DFT results

- ordered Zn0.75Cd0.25As2 in C222: PET-OMat-S (machine-learned potential) volume 23 Å3/atom
- TiNbO4 in I-4m2: MACE-MPA-0 (machine-learned potential) volume 13 Å3/atom
- VGe2As in R3m: DFT (LDA) volume 17 Å3/atom
- V4SnGe3H4 in P-6m2: DFT-PBE volume 11 Å3/atom
- diiron arsenide in P4/nmm: PET-OMat-S (machine-learned potential) volume 13 Å3/atom [observed: volume 13.10 Å³/atom (diffraction)]
- chalcopyrite silver selenogallate: vdW-DF-C09 volume 25 Å3/atom [observed: volume 24.26 Å³/atom (diffraction)]
- ordered Sr0.25Ca0.75Si2 in C222: DFT-PBEsol volume 21 Å3/atom
- Pb3Sn2S4Se in R3m: PET-MAD-S 1.6 (machine-learned potential) volume 27 Å3/atom
- fcc aluminium: DFT (LDA) volume 16 Å3/atom [observed: volume 16.41 Å³/atom (diffraction)]
- YIn3N4 in Pm-3m: DFT-PBEsol volume 13 Å3/atom
- K5NaMnCl8 in Immm: DFT-PBEsol volume 30 Å3/atom
- ScHf3 in P63/mmc: PET-OMAD-S (machine-learned potential) volume 22 Å3/atom
- In4B2P3As3 in Cm: DFT-PBEsol volume 21 Å3/atom
- K2PbP3 in R-3m: DFT-r2SCAN volume 24 Å3/atom
- ZrSc7N8 in Fm-3m: DFT-PBE volume 11 Å3/atom
- Sn7Si in P-43m: PET-OMAD-S (machine-learned potential) volume 33 Å3/atom
- CaY2Te3Se in Pm: DFT-PBEsol volume 31 Å3/atom
- ZrTa3C4 in Pm-3m: PET-OMAD-S (machine-learned potential) volume 11 Å3/atom
- In2AlGaP2As2 in Pm: SevenNet-0 (machine-learned potential) volume 25 Å3/atom
- rutile-type iridium(IV) oxide: SevenNet-l3i5 (machine-learned potential) volume 11 Å3/atom [observed: volume 10.68 Å³/atom (diffraction)]
- Mn2AsPO8 in Amm2: MACE-MPA-0 (machine-learned potential) volume 12 Å3/atom
- W4Mo in Fmmm: SevenNet-l3i5 (machine-learned potential) volume 16 Å3/atom
- ordered PbZr0.5Ti0.5O3 in P4/mmm: DFT-PBEsol volume 13 Å3/atom
- MnCrIr6Si8 in R3: DFT-PBEsol volume 13 Å3/atom
- α-quartz silicon(IV) oxide in P3221: PET-MAD-S 1.6 (machine-learned potential) volume 13 Å3/atom [observed: volume 12.55 Å³/atom (diffraction)]
- HfSnO4 in P21/m: DFT-PBEsol volume 12 Å3/atom
- In2GaPAs2 in Imm2: PET-OMat-S (machine-learned potential) volume 26 Å3/atom
- ordered Ge0.5Si0.5CrSe3 in R3: rVV10 volume 23 Å3/atom
- sodium tetraselenophosphate in P-421c: MACE-MPA-0+D3(BJ) (machine-learned potential) volume 23 Å3/atom
- ordered In0.375Ga0.25Al0.375P in Cm: DFT-PBEsol volume 22 Å3/atom
- chalcopyrite magnesium silicon diphosphide: MACE-MPA-0 (machine-learned potential) volume 21 Å3/atom [observed: volume 20.65 Å³/atom (diffraction)]
- In4AsN3 in P-43m: DFT-PBE volume 19 Å3/atom